{"compound": "Cu2BaSiSe2Te2", "space_group": "C2", "method": "TASK", "hole effective mass (harmonic mean over directions) [m_e]": 1.524}
{"compound": "NaBa2O3", "space_group": "Immm", "method": "hybrid DFT (HSE06)", "mean density of states in a window of roughly ±0.2 eV centred on E_F [states/eV per atom]": 0.873}
{"compound": "Nb4N3", "space_group": "R-3m", "method": "PET-MAD-S 1.6 (machine-learned potential)", "formation energy per atom [eV/atom]": -1.04}
{"compound": "AgCNS", "space_group": "R3m", "system": "+1.5% strain applied along the [1-100] axis", "method": "DFT (r2SCAN)", "E(ε) − E(0) [meV atom⁻¹]": 0.126, "uniaxial normal stress (compression negative) [GPa]": 0.122}
{"compound": "Tl2NbIO6", "space_group": "R3m", "method": "DFT (PBEsol)", "formation energy per atom [eV/atom]": -1.29}
{"compound": "Hg2Mg2Se3Te", "space_group": "P3m1", "method": "r2SCAN+rVV10", "hole effective mass (harmonic mean over directions) [m_e]": 0.154}
{"compound": "sphalerite ZnTe", "method": "DFT (r2SCAN)", "formation energy per atom [eV/atom]": -0.57, "experiment": "formation enthalpy -120 kJ/mol, or -0.624 eV/atom (zincblende (B3), 298 K)"}
{"compound": "Zn2MgTe3", "space_group": "Imm2", "method": "optB88-vdW", "formation energy per atom [eV/atom]": -0.61}
{"compound": "Ba2V2O7", "space_group": "C2/m", "method": "DFT (PBEsol)", "remark": "doubtful", "electron effective mass m* [m_e]": 2.29}
{"compound": "Pt2Mo", "space_group": "Immm", "system": "-2% strain applied along the [010] axis", "method": "hybrid DFT (HSE06)", "mean density of states in a window of roughly ±0.2 eV centred on E_F [states/eV per atom]": 0.475, "mean Fermi velocity ⟨v_F⟩ [10⁵ m/s]": 6.426, "E(ε) − E(0) [meV atom⁻¹]": 5.531, "uniaxial normal stress (compression negative) [GPa]": -6.031}
{"compound": "MgZn3S4", "space_group": "P-4m2", "method": "hybrid DFT (HSE06)", "computed minimum vertical band gap [eV]": 3.588, "experiment": "Zn0.75Mg0.25S (alloy, P63mc): band gap 3.95 eV (film, 300 K, optical transmission)"}
{"compound": "H5NI2", "space_group": "Imm2", "method": "rVV10", "bulk modulus [GPa]": 13}
{"compound": "Ru4La4Si3Ge", "space_group": "I4mm", "system": "P = 1.5 GPa", "method": "OFR2", "mean density of states in a window of roughly ±0.4 eV centred on E_F [states/eV per atom]": 0.683}
{"compound": "SnCu2Te3", "space_group": "Imm2", "system": "+1.6% equibiaxial strain in (001)", "method": "DFT (r2SCAN)", "lowest zone-centre optic mode frequency (negative when imaginary) [cm-1]": 48.14}
{"compound": "CsNaLiTaS4", "space_group": "I-4", "system": "at 1 GPa", "method": "DFT (r2SCAN)", "average volume per atom [Å^3/atom]": 26.8}
{"compound": "SnPdPtMg", "space_group": "F-43m", "method": "r2SCAN+SOC", "computed bandgap [eV]": 0.00}
{"compound": "Ga3P2Sb", "space_group": "I-4m2", "method": "DD-PBE0", "computed minimum vertical band gap [eV]": 0.849, "experiment": "Ga3P2Sb (alloy, F-43m): band gap 1.7 eV (film, spectroscopic ellipsometry)"}
{"compound": "SnHgAg2Se4", "space_group": "I-42m", "method": "hybrid DFT (HSE06)", "formation energy per atom [eV/atom]": -0.34}
{"compound": "TiFeF6", "space_group": "P-1", "method": "MS1", "remark": "not the ground state", "max. atomic spin moment m_s [μ_B]": 3.766}
{"compound": "NiCdC2O6", "space_group": "R-3", "system": "+2% equibiaxial strain in (0001)", "method": "sX-LDA", "max. atomic spin moment m_s [μ_B]": 1.846}
{"compound": "AgLiPtSb", "space_group": "F-43m", "method": "SevenNet-0 (machine-learned potential)", "c11 [GPa]": 79.48, "c12 [GPa]": 91.22, "c44 [GPa]": 25.97}
{"compound": "B6Sb5P", "space_group": "P31m", "method": "DFT (PBEsol)", "remark": "doubtful", "ε(0)": 11.8}
{"compound": "Sn9Si", "space_group": "R3m", "system": "+1% biaxial strain in the (0001) plane", "method": "PET-MAD-S 1.6 (machine-learned potential)", "E(ε) − E(0) [meV atom⁻¹]": 1.821, "mean in-plane stress σ_∥ (positive = tensile) [GPa]": 0.851}
{"compound": "Al2MgO4 spinel", "system": "ε = +1.6% along [110], all other strain components zero", "method": "HSE12s", "computed bandgap [eV]": 7.36}